DFT-r2SCAN predicts that PtGa [P4/mmm] has a formation energy from the elements of -0.5 eV/atom. As measured, PtGa (P213) has a formation enthalpy of -115 kJ/mol (give or take 0.024, by direct synthesis calorimetry).
DFT-r2SCAN predicts that Hf₉Pd₄Au [P4/mmm] has a bulk modulus B of 142 GPa.